Computed values

La2SSe2 in P-6m2, -1.5% biaxial strain in the (10-10) plane, other dimensions held
functional: HSE06@PBE
calculated min. direct gap: 2.577 eV

CdZnS2 in P3m1
functional: PET-OMAD-S+D3(BJ) (machine-learned potential)
arithmetic mean of the Voigt and Reuss shear moduli: 22.35 GPa
E_VRH: 60.68 GPa
C11: 98.62 GPa
C12: 56.47 GPa
C13: 50.46 GPa
C33: 129.9 GPa

ordered In0.5Al1.5O3 in R3
functional: LAK
remark: doubtful: it includes the strain energy of another functional's geometry
formation enthalpy: -2.93 eV/atom

Mo in Im-3m
functional: LAK
C44: 93.38 GPa
experiment: C44 = 110 GPa (single crystal, 293 K, ultrasonic)

ordered Mg0.5Zn0.5O in P3m1
functional: GW (G0W0@PBE)
calculated band gap: 3.56 eV
experiment: Mg0.5Zn0.5O (alloy): band gap = 4.5 eV (film, metastable solid solution)

ReO3-type AlF3, -1% biaxial strain in the (001) plane
functional: LDA
remark: doubtful
hole effective mass (harmonic mean over directions): 2.136 m0

CdSiAsCl in P3m1
functional: vdW-DF-C09
atomic volume: 25.2 A^3/atom

rutile GeO2, started as rutile
functional: GW (G0W0@PBE)
calculated band gap: 3.30 eV
experiment: band gap = 4.68 eV (rutile, 10 K, optical absorption)

Co2PtSi6 in P-3m1
functional: rSCAN
calculated band gap: 0.00 eV

Al2SbBi in Pm, Pm order with 44% unlike pairs
functional: PBEsol
formation enthalpy: 0.00 eV/atom

Sr2MgWO6 in I4/m, -3% biaxial strain in the (001) plane
functional: PBE0
calculated min. direct gap: 5.338 eV
experiment: unstrained Sr2MgWO6 (I4/m): optical gap = 3.6 eV (at room temperature, from the onset of optical absorption)

In2PO5 in P-1
functional: MACE-MPA-0+D3(BJ) (machine-learned potential)
atomic volume: 12.8 A^3/atom
experiment: volume = 12.28 Å³/atom (diffraction)